- InGa2N3 (I-4m2), +1% uniaxial strain along [001]: LDA hole mass (harmonic mean over directions) 0.215 m_e
- GeTaP2Cl (Ima2): GGA-PBEsol formation energy -0.2 eV per atom
- Al2SbCl (P-6m2), on the lattice of Tl2SbCl: GGA-PBE density of states within about 0.2 eV of the Fermi level 0.261 states/eV per atom
- Cu6PbSb (P4/mmm): MACE-MPA-0 (machine-learned potential) volume 15 Å³ per atom
- Pb2HfZrO6 (P4mm), +0.8% biaxial strain in the (110) plane: SevenNet-l3i5+D3(BJ) (machine-learned potential) energy relative to the unstrained cell 1.473 meV/atom, mean in-plane stress, positive in tension 1.972 GPa
- wurtzite SiGe (P63mc), +2.4% biaxial strain in the (0001) plane: vdW-DF-cx (remark: without LO-TO splitting) highest zone-center phonon 389 cm⁻¹; vs experiment: Si0.5Ge0.5 (diamond-type random alloy, Fd-3m): highest zone-centre phonon = 490 cm⁻¹ (film, 300 K, Raman scattering)
- Li2CaZrO4 (P-3m1): PBE+D3(BJ) hole mass (harmonic mean over directions) 1.484 m_e
- Cd2HgS2Te (P3m1): PET-OMAD-S (machine-learned potential) formation energy -0.4 eV per atom
- Ga2AlP3 (Imm2), +4.5% shear strain between [001] and [100]: GGA-PBE energy relative to the unstrained cell 8.283 meV/atom, shear stress 2.822 GPa
- ordered W0.5Mo0.5Se2 (P-6m2), +1.5% biaxial strain in the (0001) plane: PBE+D3(BJ) calculated band gap 0.8 eV; vs experiment: W0.5Mo0.5Se2 (monolayer, P63/mmc): optical gap = 1.65 eV (monolayer, 12 K, photoluminescence)
- ScTaAl2 (Pmn21), -2% biaxial strain in the (001) plane: GGA-PBEsol volume 18 Å³ per atom
- CuSe (Pmmn): PBE+D3(BJ) density of states within about 0.2 eV of the Fermi level 0.449 states/eV per atom, mean Fermi velocity 5.301 10⁵ m/s
- YSc2GaN4 (P4/mmm), -1.5% biaxial strain in the (001) plane: GGA-PBE (remark: doubtful: the gap is so narrow that the bands may be inverted) hole mass (harmonic mean over directions) 0.319 m_e
- CaGa2 (Fd-3m): SCAN density of states within about 0.2 eV of the Fermi level 0.431 states/eV per atom
- RbAlPBr (Cc), +0.5% biaxial strain in the (100) plane: HSE calculated smallest direct gap 2.886 eV
- Sr2HfZrO6 (P4/mmm): MACE-MPA-0 (machine-learned potential) volume 14 Å³ per atom
- rhombohedral BaTiO3: LDA calculated band gap 2.3 eV; vs experiment: BaTiO3 (P4mm): band gap = 3.1 eV (powder, diffuse reflectance)
- ReNiP (F-43m): MACE-MPA-0 (machine-learned potential) elastic constant C11 194.1 GPa, elastic constant C12 266.3 GPa, elastic constant C44 -358.6 GPa
- YTaO4 (P-4m2), at 4 GPa: GW (G0W0 from LDA) (remark: doubtful: the step to a band edge, which was taken from another method's bands, may not hold here) calculated band gap 4.0 eV; vs experiment: YTaO4 (phase not stated) at ambient pressure: optical gap = 5.1 eV (absorbance spectrum)
- Mo6Co7 (R-3m): GGA-PBEsol volume 12 Å³ per atom; vs experiment: volume = 12.90 Å³/atom (diffraction)
- In3N2As (I-4m2): GGA-PBE volume 20 Å³ per atom
- Sn3Ge4Se4Te3 (R3m), +0.8% biaxial strain in the (0001) plane: GGA-PBEsol energy relative to the unstrained cell 0.837 meV/atom, mean in-plane stress, positive in tension 0.695 GPa
- L12 ZnPt3 (Pm-3m): r²SCAN density of states within about 0.2 eV of the Fermi level 0.815 states/eV per atom, mean Fermi velocity 4.709 10⁵ m/s
- Ni3Zn2Al (P4/mmm): LDA calculated band gap 0.0 eV
- ilmenite CdTiO3 (R-3): PBE0 calculated band gap 5.4 eV; vs experiment: CdTiO3 (R-3): band gap = 4.0 eV (film, 151.04 nm, UV-Vis transmission)
- ordered Si0.5Sn0.5 (P63mc): GGA-PBEsol volume 27 Å³ per atom
- WSnS4 (P-3m1): PBE+D3(BJ) calculated band gap 0.0 eV
- MgS2 (R-3m), +4.5% shear strain between [0001] and [1-100]: GGA-PBEsol lowest optical phonon at the zone centre (negative if imaginary) 154.0 cm⁻¹
- WSSe (R3m): GFN1-xTB (tight binding) volume 18 Å³ per atom
- SnReS2Se2 (P3m1): PBE+D3(BJ) lattice constant a 3.487 Å, lattice constant c 11.90 Å, density 6.983 g/cm³, mean distance to the nearest neighbour 2.545 Å, shortest distance from Sn to its first shell of neighbours 2.581 Å, longest distance from Sn to its first shell of neighbours 2.702 Å
- cubic Ag2O (Pn-3m): r²SCAN volume 18 Å³ per atom; vs experiment: volume = 17.50 Å³/atom (diffraction)
- ordered Ge0.125Si0.875 (Pm), -1.2% uniaxial strain along [001]: Tersoff (force field) lowest optical phonon at the zone centre (negative if imaginary) 136.0 cm⁻¹